Computed values

* NaScSe2O6 (space group Pnma, #62): SCAN formation enthalpy -1.91 eV per atom
* AsI3 (arsenic triiodide) (space group R-3, #148): r2SCAN+D4 formation enthalpy -0.20 eV per atom [observed: formation enthalpy = -0.151 eV/atom (D0_5, trigonal, 298 K)]
* RbBa2P5O15 (space group Pc): DFT-r2SCAN formation enthalpy -2.63 eV per atom
* scheelite-type calcium molybdate (space group I41/a, #88): DFT-PBE formation enthalpy -2.55 eV per atom [observed: formation enthalpy = -1545 kJ/mol, or -2.668 eV/atom (298.15 K, solution calorimetry and solubility)]